A (110)-oriented film of TiRuIrAl (approx. thickness 11 Å, Ga instead of the outermost Al) was studied in SG4, where its vacuum work function equals 4.47 eV. Substitutional molybdenum on the tantalum site in NaBi2TaO6 (R3, rhombohedral) (substituted fraction x = 1/4) was studied in HSE, where its calculated highest occupied to lowest unoccupied eigenvalue gap equals 2.463 eV and its net magnetic moment of the simulation cell (spin only) equals 1 μB. Substitutional germanium on the gallium site (site 2 of 3) in Y2Pt3PdGa4 (C222, orthorhombic) (substituted fraction x = 1/12) was studied in rMS-RPBEl, where its density of electronic states g(E) within roughly 0.4 eV on either side of the Fermi level equals 0.497 states/eV per atom. Within rev-vdW-DF2, substitutional sodium on the aluminum site in chalcopyrite AgAlSe2 (I-42d, tetragonal) (25% Na-doped) (remark: doubtful) is found to have a net magnetic moment of the simulation cell (spin only) of 0.421 μB and a highest spin moment of any atom of 0.068 μB. Substitutional sodium on the calcium site (site 3 of 3) in Ca5ZnO6 (C2/m, monoclinic) (substituted fraction x = 1/20) was studied in GGA-PBEsol (remark: doubtful: the moment doesn't fit the electron count, so bands are partly filled on this k-mesh), where its net magnetic moment of the simulation cell (spin only) equals 0.764 μB and its highest spin moment of any atom equals 0.046 μB. Within OFR2, P substituting for Si (site 4 of 5) in Mo2Si5C7 (R3m) (20% P) is found to have a density of electronic states g(E) within roughly 0.4 eV on either side of the Fermi level of 0.279 states/eV per atom. Within r²SCAN, BaBi2O6(10-11) surface (P-31m, trigonal) (11.1 Å thick layer) is found to have an ionization potential of 7.05 eV. A neutral titanium-on-copper antisite in Ti2Ir2NiCuAl2 (P-4m2, tetragonal) (32-atom supercell, referenced to the pure elements) was studied in r2SCAN+rVV10, where its defect formation energy equals -0.34 eV. Within r²SCAN, the (110) surface of CsMoO3 (P21/m) (8.0 Å film) is found to have an electron affinity χ of 2.14 eV. Ag3Zn3Al (P6_3/m, hexagonal) was studied in HSE, where its density of electronic states g(E) within roughly 0.4 eV on either side of the Fermi level equals 0.209 states/eV per atom. Within r²SCAN, ScPt2Ga7 (I4/mmm, tetragonal) is found to have an a of 4.207 angstrom and a length of lattice vector c of 19.53 angstrom. MgScAu2Si2(11-20) surface (P-6m2, hexagonal) (8.4 Å thick layer) was studied in r²SCAN, where its vacuum work function equals 4.33 eV. A (101)-oriented film of Pd4Si (~9 Å thick) was studied in vdW-DF2, where its vacuum work function equals 5.20 eV. Within GGA-PBEsol, a neutral oxygen vacancy (next to 1 Ca, 1 In and 1 Os) in double perovskite Ca2OsInO6 (simulation box of 40 atoms) (remark: not the ground state) is found to have a net magnetic moment of the simulation cell (spin only) of 12 μB and a highest spin moment of any atom of 1.497 μB. The (010) surface of Ag2Se (Pnma) (9.6 Å film) was studied in r²SCAN, where its calculated E_gap equals 1.18 eV. Experimentally, bulk Ag2Se (P212121) has a band gap of 0.07 eV (approximate). Within r2SCAN0, GaS (R-3m, rhombohedral) is found to have a calculated largest energy gap near the Fermi level of 3.286 eV and a calculated highest occupied to lowest unoccupied eigenvalue gap of 3.286 eV. Experimentally, GaS (3-layer polytype, R-3m) has a band gap of 2.55 eV (film, room-temperature photoluminescence).